CrB-type strontium monosilicide by DFT (r2SCAN) => volume per atom 27.7 Å^3/atom [lab value: volume = 27.64 Å³/atom (diffraction)]
W₃VSi₈ (space group C2/m) by DFT-PBEsol => volume per atom 13.2 Å^3/atom
Y₂CdSe₄ (space group P3m1), 1 GPa by DFT-PBEsol => volume per atom 32.0 Å^3/atom
GaScO₃ (space group R3c) by SevenNet-0 (machine-learned potential) => volume per atom 11.0 Å^3/atom
HgSnF₆ (space group P4/mmm) by r2SCAN+D3(BJ) => volume per atom 20.1 Å^3/atom
NbP (space group I41md), +0.5% biaxial strain in the (001) plane by DFT-PBEsol => volume per atom 15.7 Å^3/atom
Ge2ZrNbO6 (space group Pmm2) by MACE-MPA-0 (machine-learned potential) => volume per atom 14.4 Å^3/atom
ordered SnS₁.₅Se₀.₅ (space group P3m1), 2 GPa by rev-vdW-DF2 => volume per atom 22.6 Å^3/atom